| Formula | Space group | System | experiment | Method | Volume [Å³ per atom] |
|---|---|---|---|---|---|
| Ge2Si | #44 | - | - | DFT-PBE | 22.5 |
| Ta5TiC6 | #65 | +0.75% uniaxial strain along [100] | - | PET-MAD-S 1.6 (machine-learned potential) | 11.0 |
| Ti4VCN4 | #160 | - | - | DFT-PBE | 9.5 |
| HAlO2 | Pmn21 | - | volume = 7.05 Å³/atom (diffraction) | MACE-MPA-0 (machine-learned potential) | 7.3 |
| Pt2AgCu5 | Cmmm | -0.75% biaxial strain in the (010) plane | - | EAM (force field) | 12.7 |
| A15 V3Al | - | spins alternating (111) planes | - | DFT-PBE | 13.9 |
| SrAlGe | #187 | - | - | DFT-PBEsol | 24.7 |
| FeB-type hafnium monosilicide | #62 | -1% uniaxial strain along [100] | unstrained HfSi (Pnma): volume = 16.97 Å³/atom (diffraction) | SevenNet-0 (machine-learned potential) | 17.2 |